| crystal | space group | case | theory | average volume per atom [Å³/atom] | measured |
|---|---|---|---|---|---|
| Ge3Se4O2 | P1, #1 | +1.2% isotropic strain within the (010) plane | PET-OMAD-S (machine-learned potential) | 22.9 | - |
| zinc-blende PbTe | - | - | SevenNet-l3i5+D3(BJ) (machine-learned potential) | 47.1 | PbTe (Fm-3m): volume 33.60 Å³/atom (diffraction) |
| BeCd2Hg3Te6 | P3m1 | - | DFT-r2SCAN | 33.2 | - |
| In2AlBAs4 | Amm2, #38 | P = 4 GPa | DFT-r2SCAN | 21.9 | - |